Formula  Symmetry  Case  lab value  Theory  Remark  Result
wurtzite mercuric sulfide  -  -  -  the study of doping limits (r2SCAN+rVV10, against HSE06's band edges)  -  p-type pinning level E_pin − E_VBM 0.14 eV; CBM energy minus n-type Fermi-level pinning energy -0.96 eV
SrLaRu2O6  Pmn2_1  -  -  r²SCAN  -  D_calc 7.08 g cm⁻³; E_compound − E_competing phases 16 meV/atom; atomization energy per atom 5.76 eV/atom; density of states at the Fermi level 0.34 per eV per atom
Zn4B6O13  I-43m  -  bulk modulus 196 GPa (from ultrasonic elastic constants)  r²SCAN  -  B_0 201 GPa
K2InGaTe4  I-42m  -  -  r2SCAN+rVV10  -  rigidity modulus 14 GPa; tensile modulus 35 GPa
ordered Cd0.75Zn0.25Te  I-42m  -  -  r²SCAN  -  r2SCAN electronic dielectric constant 7.61
ordered Ga0.5Al1.5O3  Cm  -  Ga0.5Al1.5O3 (alloy, R-3c): band gap 7.88 eV (film, XPS energy-loss onset)  HSE  -  calculated VBM–CBM gap 4.78 eV
TlCuGaO4  P2_1/m  -  -  r²SCAN  with spin-orbit coupling  E_compound − E_competing phases 31 meV/atom
Ta6In3C4  R-3m  -  -  r²SCAN  -  B_0 166 GPa
KNi4As2  R-3m  -  -  r²SCAN  -  atomic volume 16.4 A^3/atom
SiB4CP4  Cm  -  -  r2SCAN+rVV10  -  formation energy from the elements -0.41 eV/atom
TaPd2  Cmcm  -  -  r²SCAN  -  D_calc 13.91 g cm⁻³; E_compound − E_competing phases 18 meV/atom; atomization energy per atom 5.82 eV/atom; density of states at the Fermi level 0.47 per eV per atom
Sc3TiO6  Ia-3  -  -  r2SCAN+U  the magnetic order is undecided  highest magnetic moment on any atom 0.71 μB; volume magnetization μ_0M 0.10 T; FM stabilisation energy against the most favourable competing order 0.0 meV per magnetic atom
Mg2BN2F  P-6m2  -  -  r2SCAN+rVV10  -  magnetic moment per atom 0.00 Bohr magnetons per atom
KVN2  R3  -  -  HSE  -  calculated VBM–CBM gap 1.64 eV
Heusler Co2MnSi  Fm-3m  pair: Mn Si  -  PET-OMATPES, in a cluster expansion on structures that the potential relaxed and DFT didn't  -  order–disorder transition temperature from an MLIP-based cluster expansion 3400 K; complete disordering temperature (MLIP-based cluster expansion) 3540 K; proportion of antisites at 1000 K predicted by a cluster expansion of machine learning interatomic potential energies 0.0 %; cluster-expansion ordering energy based on a machine-learned interatomic potential 95 meV/atom
zinc disulfide (ZnS2)  Pnnm  -  -  HSE  -  formation energy from the elements -0.46 eV/atom
CsRbWMo2Tc3Sb3Se3  P21/m  -  -  r2SCAN+rVV10  the magnetic order is undecided  magnetic moment per atom 0.03 Bohr magnetons per atom
In4Sb3Se  I-42m  -  -  r2SCAN+rVV10  -  magnetic moment per atom 0.00 Bohr magnetons per atom
Al2Si2O7  C2/m  -  -  a fit to the RPA's screening (on r2SCAN's bands)  -  inverse screening length μ 1.48 Å⁻¹
ordered Hg0.75Zn0.25F  P2_1/c  -  -  r2SCAN+rVV10  -  atomic volume 16.2 A^3/atom
ordered CuGaW1.5Mo0.5O8  P1  -  -  a search for surface states (r2SCAN)  the crystal distorts in a learned potential  calculated band gap narrowing due to unoccupied surface states 1.59 eV; calculated extension of filled surface states into the gap from the valence band edge 0.44 eV; calculated total in-gap energy width of surface states 2.03 eV
Cd5Mn(OH)2Cl10  R-3m  -  -  HSE06+D3  -  highest magnetic moment on any atom 4.51 μB; volume magnetization μ_0M 0.14 T
Cs6RhPd23Te12  Immm  -  -  r²SCAN  -  formation energy from the elements -0.43 eV/atom
KSc4Zr4Nb2C9F2  R-3m  -  -  r2SCAN+rVV10  -  surface area fraction of the dominant form on the equilibrium crystal shape 60 %; formation energy at a particle size of 5 nm -1.096 eV/atom; particle sphericity from the Wulff construction 0.65